DFT results

Calculations on PdPtAgAl (I4/mmm) with r2SCAN+SOC yield a V/N of 15 A^3/atom. Calculations on Sc6SiGeC2 (Fm-3m) with HSE03 yield a V/N of 17 A^3/atom. Calculations on ordered GaAs0.5Sb0.5 (Pmn21) with PET-MAD-S 1.6 (machine-learned potential) yield a V/N of 26 A^3/atom. Calculations on ordered Cd0.2Hg0.8Se0.6Te0.4 (Cm) with hybrid DFT (HSE06) yield a V/N of 32 A^3/atom. In the lab, CsIO3 (R3m) shows a volume of 20.37 Å³/atom (296 K, diffraction). Calculations on caesium iodate (R3m) with DFT (PBEsol) yield a V/N of 20 A^3/atom. With DFT (PBEsol), we obtain for CaAl2C2 (P-3m1) (-2.4% biaxial strain in the (0001) plane) a V/N of 12 A^3/atom. Calculations on CaZnSSe (Pmm2) with PET-OMat-S (machine-learned potential) yield a V/N of 27 A^3/atom. With HSE12s, we obtain for Pt2CuZn (Cmmm) a V/N of 14 A^3/atom. Calculations on Ba2ReH7 (Cm) (+1.6% biaxial strain in the (001) plane) with DFT (r2SCAN) yield a V/N of 15 A^3/atom. With DFT (PBEsol), we obtain for Y3CuO6 (P-1) a V/N of 13 A^3/atom. When unstrained BN (F-43m) is measured, the volume is 5.91 Å³/atom (diffraction). With r2SCAN+D3(BJ), we obtain for wurtzite boron nitride (-0.5% (11-20) biaxial strain) a V/N of 6 A^3/atom. With DFT (r2SCAN), we obtain for Zr4CoNi (I422) a V/N of 18 A^3/atom.